DFT results

According to vdW-DF3-opt2, CaC2-type LuC2 (I4/mmm) has a ΔEf of -0.24 eV/atom. In experiments on it, the formation enthalpy is -117 kJ/mol (298 K).
According to r2SCAN meta-GGA, rhombohedral YbNaS2 (R-3m, no. 166) (remark: in a magnetic state that probably isn't this functional's lowest, since another run in it finds one of lower formation energy) has a ΔEf of -1.82 eV/atom.
At the BLYP level, Cs3Sb2I9 (P-3m1) shows a ΔEf of -0.93 eV/atom.
At the PBE0 level, kesterite-type ZnCu2GeS4 shows a ΔEf of -0.60 eV/atom.
At the r2SCAN+D3 level, Ni2B (I4/mcm) shows a ΔEf of -0.30 eV/atom. In the lab, it shows a formation enthalpy of -63.8 kJ/mol (tetragonal, 298 K).
At the r2SCAN+rVV10 level, rock salt RbH (Fm-3m, no. 225) shows a ΔEf of -0.28 eV/atom. Measurements on it find a formation enthalpy of -52.3 kJ/mol (single crystal, 298 K).
At the DFT (PBEsol) level, BaSO4 (Pnma) shows a ΔEf of -2.35 eV/atom. Measurements on BaSO4 (Pnma) find a formation enthalpy of -1465 kJ/mol, or -2.531 eV/atom (barite, 298 K).
According to LAK, alpha-Sn2Hg3K2S8 has a ΔEf of -0.60 eV/atom.
According to PBE+D3, monoclinic MnCuO2 has a ΔEf of -1.19 eV/atom.
At the MACE-MPA-0 (a learned potential that was trained on PBE), at its own relaxed structure and not DFT's level, beta-ThSi2 shows a ΔEf of -0.62 eV/atom. When it is measured, the formation enthalpy is -174.1 kJ/mol (hexagonal, 298 K).
At the rVV10 level, tetragonal TlSe shows a ΔEf of -0.25 eV/atom. Measurements on it find a formation enthalpy of -61.1 kJ/mol (tetragonal, 298 K).
At the PET-OMATPES (a learned potential that was trained on r2SCAN), at its own relaxed structure and not DFT's level, monoclinic Cs2CO3 (P21/c, no. 14) shows a ΔEf of -1.86 eV/atom. Experiment gives it a formation enthalpy of -277.4 kcal/mol.
At the AM05 level, Heusler FeCo2Ge (Fm-3m, no. 225) shows a ΔEf of -0.18 eV/atom. When it is measured, the formation enthalpy is -46.39 kJ/mol (powder, 298 K, high-temperature direct synthesis calorimetry).
According to LAK, triclinic CuCsS6 (P-1, no. 2) has a ΔEf of -0.43 eV/atom.
At the r2SCAN, corrected for spin-orbit coupling level, LaAgSb2 (P4/nmm) shows a ΔEf of -0.85 eV/atom.
At the BLYP level, cubic TaTl3S4 (I-43m, no. 217) shows a ΔEf of -0.83 eV/atom.
According to SCAN, orthorhombic InSmBa2Te5 (Cmc21, no. 36) has a ΔEf of -1.49 eV/atom.
According to revPBE, TiS3 (P21/m) has a ΔEf of -0.91 eV/atom.
According to r2SCAN meta-GGA, Ti4AlN3 MAX phase has a ΔEf of -1.65 eV/atom.
According to HSE06 hybrid DFT, cubic Lu2O3 has a ΔEf of -3.68 eV/atom. Measurements on Lu2O3 (Ia-3) find a formation enthalpy of -1878.2 kJ/mol, or -3.8932 eV/atom (cubic, 298 K).
At the optB86b-vdW level, MoSi2-type CuHf2 shows a ΔEf of -0.17 eV/atom.
At the BEEF-vdW level, δ-SnAu (P63/mmc, no. 194) shows a ΔEf of -0.14 eV/atom. Experiment gives SnAu (P63/mmc) a formation enthalpy of -30.5 kJ/mol (hexagonal, 298 K).
According to HSE06+D3, MgO (Fm-3m) has a ΔEf of -2.96 eV/atom. As measured, it has a formation enthalpy of -601.7 kJ/mol (298 K, Kubaschewski thermochemical tables).
At the RPA level, orthorhombic Au3Ho (Pmmn, no. 59) (geometry: r2SCAN) shows a ΔEf of -0.74 eV/atom.
According to MS2, scheelite-type WSrO4 has a ΔEf of -2.69 eV/atom. Experimentally, it has a formation enthalpy of -1621.3 kJ/mol (298 K).
At the DFT (PBE) level, HgSb4S8 (C2/c) shows a ΔEf of -0.22 eV/atom.
According to HSE06+D3, tetragonal La5Si3 (I4/mcm, no. 140) has a ΔEf of -0.76 eV/atom.
At the DFT (PBEsol) level, orthorhombic Ba5B3O9F (Pnma, no. 62) shows a ΔEf of -2.96 eV/atom.
According to r2SCAN, corrected for spin-orbit coupling, 1T-CrTe2 has a ΔEf of -0.36 eV/atom.
According to AM05, skutterudite Ru4CeP12 has a ΔEf of -0.77 eV/atom.
According to LAK, Ag8SnSe6 (Pmn21) (remark: it relaxed far from the starting structure) has a ΔEf of -0.27 eV/atom. As measured, it has a formation enthalpy of -320 kJ/mol (from the EMF of concentration cells).
At the optB86b-vdW level, β-GaN shows a ΔEf of -0.59 eV/atom. Experimentally, GaN (P63mc) has a formation enthalpy of -160 kJ/mol (298 K, thermochemical tables).